Within rVV10, C₈H₈N₂O₂ [No. 15] (external pressure of 4.5 GPa) (remark: without LO-TO splitting) is found to have a highest optical phonon frequency at Γ of 3167 1/cm. Hg₂Pb₃SSe₄ [No. 160] was studied in SCAN+rVV10 (remark: doubtful: it includes the strain energy of another functional's geometry), where its E_f equals -0.26 eV atom⁻¹. MnNF [No. 31] (external pressure of 2 GPa) was studied in DFT (PBEsol) (remark: doubtful: it relaxed to a cell whose proportions differ from the given one's by over 8%), where its average DOS within approximately ±0.2 eV of the Fermi level equals 0.530 states/eV per atom and its maximum atom-resolved spin moment equals 1.656 μ_B. TiNi₂Ga [No. 123] ((001) biaxial strain, ε = +1.6%) was studied in MS1, where its V/N equals 12.8 Å^3/atom. Experimentally, unstrained TiNi2Ga (Fm-3m) has a volume of 12.71 Å³/atom (diffraction).